Calculated properties

Q: What does DFT (LDA) give for ZnGeSe in P3m1, trigonal?
A: The Debye temperature ΘD from the average sound velocity is 296.7 K.

Task: estimate the DFT-HSE06 result for BeCuGaSe3 in P1, triclinic (Cm-type order, 71% pairs of dissimilar atoms).
Answer: lattice parameter a 3.843 angstrom, b-axis lattice constant 5.508 angstrom, lattice constant c 6.669 angstrom, D_calc 5.160 g/cc and ⟨dNN⟩ 2.286 angstrom

Q: What does rVV10 give for C6H18Cl4P2Si in P21/c, monoclinic (external pressure of 2 GPa)?
A: The calculated bandgap energy is 4.03 eV.

Task: estimate the MS-PBEl result for KHg2F5 in Immm.
Answer: ΔHf -1.60 eV/atom

Task: estimate the DFT-r2SCAN result for MgY2Ag in Ima2.
Answer: density of states N(E) averaged over approximately EF ± 0.4 eV 0.872 states/eV per atom and relative energy E_rel (reference: P4mm ordering) 12.94 meV atom⁻¹

Q: What does DFT-PBEsol give for V5Ag7 in C2/m, monoclinic (lattice parameters set to V5Pd7 values) (remark: doubtful)?
A: The net spin moment is 0.10 μB/atom.

Task: estimate the DFT-r2SCAN result for PbCd2SnSe4 in Pmmm, orthorhombic.
Answer: density of states N(E) averaged over approximately EF ± 0.4 eV 0.145 states/eV per atom

Q: What does MGGAC give for MgCu2O3 in Pmmn?
A: The density of states N(E) averaged over approximately EF ± 0.4 eV is 0.352 states/eV per atom.

Q: What does PET-OMat-S (machine-learned potential) give for NaCdI3 in R-3 (-1% biaxial strain in the (0001) plane)?
A: The energy relative to the unstrained structure is 0.852 meV atom⁻¹ and the average in-plane stress (tensile positive) is -0.327 GPa.

Q: What does DFT-PBEsol give for AuAgCo2In2 in P3m1?
A: The net spin moment is 0.25 μB/atom.

Task: estimate the LAK result for 1T-PdSe2 in P-3m1, trigonal (uniaxial [1-100] strain of +2%) (remark: doubtful: it relaxed to a cell whose proportions differ from the given one's by over 8%).
Answer: density of states N(E) averaged over approximately EF ± 0.2 eV 0.323 states/eV per atom, Fermi-surface average of vF 3.694 10⁵ m/s, energy relative to the unstrained structure 2.236 meV atom⁻¹ and applied uniaxial stress (σ > 0 for tension) 1.555 GPa

Q: What does DFT-HSE06 give for InPbSb in Cm, monoclinic (remark: doubtful: it includes the strain energy of another functional's geometry)?
A: The ΔHf is 0.03 eV/atom.

Q: What does rev-vdW-DF2 give for Ga2PN in Amm2, orthorhombic?
A: The optical reflectance for 589 nm light is 31.43 %, the n(589 nm) is 3.444, the optical constant k at λ = 589 nm is 0.583, the n(193 nm) is 1.590 and the optical constant k at λ = 193 nm is 2.344.

Task: estimate the DFT-HSE06 result for Co4Cu in R-3m, rhombohedral.
Answer: density of states N(E) averaged over approximately EF ± 0.2 eV 0.414 states/eV per atom, spin polarization near the Fermi level -51.96 % and maximum local spin moment 2.052 μ_B

Task: estimate the SevenNet-l3i5 (machine-learned potential) result for In2CS in I-42d.
Answer: lowest optical phonon frequency at Γ (imaginary shown as negative) 76.61 1/cm

Task: estimate the DFT-r2SCAN result for HgZn5Te6 in P3m1, trigonal.
Answer: average electron effective mass 0.09 m_e

Task: estimate the DFT-PBEsol result for TaFe6Ga in P4/mmm, tetragonal (uniaxial [001] strain of +1.5%).
Answer: average Poisson strain -0.567 %

Task: estimate the HSEsol result for Sr2CaSe3 in Cmcm, orthorhombic.
Answer: calculated minimum vertical band gap 2.638 eV

Q: What does DFT-r2SCAN give for Cu2Al3 in P-3m1, trigonal (+1.6% equibiaxial strain in (10-10))?
A: The lattice constant c is 5.070 angstrom, the D_calc is 4.659 g/cc, the ⟨dNN⟩ is 2.486 angstrom, the shortest Cu–neighbor distance in the first coordination shell is 2.481 angstrom, the longest Cu–X distance (X = first-shell neighbor) is 2.915 angstrom and the out-of-plane strain normal to (10-10) is -1.030 %.
Experiment gives unstrained Cu2Al3 (P-3m1) a = 4.106, c = 5.094 Å (powder).

Task: estimate the PBEsol+DMFT result for CoNiV2Sb4 in P-3m1, trigonal (-1.5% equibiaxial strain in (0001)).
Answer: calculated bandgap energy 0.00 eV

Task: estimate the PBEsol+DMFT result for Co3Ni2 in P4/mmm, tetragonal (+0.75% equibiaxial strain in (110)).
Answer: largest persistent d-electron local moment in the paramagnet 1.057 μ_B, maximum instantaneous local moment of a d shell 1.678 μ_B and mass enhancement m*/m 2.424

Task: estimate the DFT-HSE06 result for PdPt2Ni4 in C2/m, monoclinic.
Answer: net spin moment 0.63 μB/atom

Q: What does SCAN+rVV10 give for Sc2TiAs3 in I4/mmm, tetragonal?
A: The density of states N(E) averaged over approximately EF ± 0.2 eV is 0.398 states/eV per atom.

Q: What does SevenNet-0 (machine-learned potential) give for HfZr3Pb2As2 in P3m1, trigonal?
A: The lowest optical phonon frequency at Γ (imaginary shown as negative) is 51.97 1/cm.

Q: What does SevenNet-0 (machine-learned potential) give for B6PBi3Sb2 in P3m1 (+2.4% uniaxial strain along [1-100], other dimensions held)?
A: The energy relative to the unstrained structure is 5.158 meV atom⁻¹ and the applied uniaxial stress (σ > 0 for tension) is 3.650 GPa.

Q: What does DFT (LDA) give for Nb2MoAl in P42/mmc, tetragonal (remark: doubtful: it includes the strain energy of another functional's geometry)?
A: The relative energy E_rel (reference: Fm-3m ordering) is -50.70 meV atom⁻¹.

Q: What does DFT-PBEsol give for In3GaAl6As6Sb4 in C2 (+2% uniaxial strain along [100])?
A: The volume per atom is 27.1 Å^3/atom.

Task: estimate the HSEsol result for FeCo2Ni2 in R3m, rhombohedral (+0.75% equibiaxial strain in (0001)).
Answer: calculated bandgap energy 0.00 eV

Task: estimate the DFT-PBEsol result for Ti4RuCo4Ni in P4/mmm, tetragonal (under biaxial strain of +1.5% in the (001) plane, other dimensions fixed).
Answer: density of states N(E) averaged over approximately EF ± 0.2 eV 0.980 states/eV per atom, energy relative to the unstrained structure 7.457 meV atom⁻¹ and average in-plane stress (tensile positive) 6.942 GPa

Q: What does evGW0@r2SCAN give for GaBN2 in P3m1, trigonal?
A: The calculated bandgap energy is 5.18 eV.

Q: What does HLE16 give for Sc2GeS4 in C2/m, monoclinic?
A: The reciprocal of the direction-averaged inverse hole effective mass is 0.775 m_e.

Task: estimate the DFT-PBEsol result for Mg4IrPtAl2 in P-6m2 (at 2 GPa).
Answer: volume per atom 17.1 Å^3/atom